Cs2Th(NO3)6 (P21/c): calculated and measured properties

### Volume
| source | value | notes |
|---|---|---|
| r2SCAN | 14.96 Å³/atom | calculated |
| expt. | 14.50 Å³/atom | 123 K, diffraction |